First-principles data

## La2Pt3CuSn4 (space group P-4m2)
r²SCAN results
average QTAIM charge of La: 1.63 e
average QTAIM charge of Pt: -1.45 e
average QTAIM charge of Cu: -0.27 e
average QTAIM charge of Sn: 0.34 e

## HfPt7 (space group I4/mmm)
r²SCAN results
imaginary part of the interband dielectric function at 3 eV: 15
imaginary part of the interband dielectric function at 5 eV: 9.3

## K2ZrBr4Cl2 (space group C2/m)
r2SCAN+rVV10 results
heat of formation: -2.0 eV/atom

## Rb6SnCl8 (space group R-3)
r2SCAN+rVV10 results
EFG tensor eigenvalue Vzz for Rb: 1.78 ×10²¹ V/m²
electric field gradient asymmetry η at the rubidium nucleus: 0.87
absolute value of eQV_zz/h at the rubidium nucleus: 5.73 MHz
highest pure quadrupole resonance frequency of rubidium: 3.20 MHz
EFG tensor eigenvalue Vzz for Sn: 0.79 ×10²¹ V/m²
electric field gradient asymmetry η at the tin nucleus: 0.00

## LiScIn2I6 (space group R3)
r2SCAN+rVV10 results
average QTAIM charge of Li: 0.91 e
average QTAIM charge of Sc: 1.80 e
average QTAIM charge of In: 0.68 e
average QTAIM charge of I: -0.68 e

## Tb2Mg (space group I4/mmm)
r²SCAN results
remark: 4f moments left out
normalized volume derivative of the magnetic moment, (V/M)(dM/dV): 1.98
modulus of hydrostatic compression: 36.2 GPa

## Na2CeAcSe4 (space group P2/m)
r2SCAN+rVV10 shifted to the HSE06 gap results
direct-transition absorption onset at α = 1 × 10⁴ cm⁻¹: 3.60 eV
calculated onset energy in excess of the band gap Eg: 0.66 eV
direct-transition absorption onset at α = 10 × 10⁴ cm⁻¹: 4.97 eV
optical absorption coefficient for vertical transitions at a wavelength of 589 nm: 0.00 per μm
theoretical maximum power conversion efficiency of a 0.5 μm thick solar cell from direct absorption: 1.9 %

## V2IrGa (space group Immm)
r²SCAN results
DOS at EF with SOC: 0.46 per eV per atom

## Sr3SnH2 (space group Cmcm)
r2SCAN+rVV10 results
nearest-neighbour Sr–H distance: 2.40 Å
nearest-neighbour Sr–Sn distance: 3.50 Å

## CaPt3O6 (space group Cmmm)
r²SCAN results
electron effective mass m*: 2.20 mₑ

## Zr2ZnGe (space group P2_1/m)
r²SCAN results
electronic DOS at the Fermi energy: 0.57 per eV per atom

## CdH2I2 (space group I4/mcm)
r2SCAN+rVV10 results
EFG tensor eigenvalue Vzz for Cd: -3.43 ×10²¹ V/m²
electric field gradient asymmetry η at the cadmium nucleus: 0.00
EFG tensor eigenvalue Vzz for H: 3.23 ×10²¹ V/m²
electric field gradient asymmetry η at the hydrogen nucleus: 0.00
absolute value of eQV_zz/h at the hydrogen nucleus: 0.223 MHz
highest pure quadrupole resonance frequency of hydrogen: 0.167 MHz

## RbNa3Li12Si4O16 (space group I4/m)
r²SCAN results
elastic constant C16: 0.1 GPa

## κ-gallium oxide (space group Pna2_1)
r2SCAN shifted to the HSE06 gap results
refractive index na at 589 nm: 1.93
RI at 589 nm (along b): 1.91
refractive index along the c axis at 589 nm: 1.91
observed: Ga2O3 (Pna21): refractive index = 1.94 (film, 185 nm, at 633 nm, spectroscopic ellipsometry)

## CaLa2Ni2 (space group P4/mbm)
r²SCAN results
remark: elastically unstable
mass density: 5.78 g cm⁻³

## Y2Pt2S7 (space group Fd-3m)
r2SCAN+SOC results
r2SCAN+SOC band gap: 0.55 eV